First-principles data

Compound  Space group  System  Theory  Mean atomic volume [Å³/atom]  experiment
sodium metatantalate  Amm2, orthorhombic  -  GGA-PBE  12.6  NaTaO3 (Pnma): volume 11.74 Å³/atom (diffraction)
AgGa2  P4/mmm  -  GGA-PBE  18.9  -
Zn2VAsO7  C2/m  C2/m order with 100% unlike pairs  PBE+U  12.5  -
1T-HfS2  P-3m1  -0.5% biaxial strain in the (0001) plane  DFT-LDA  20.6  -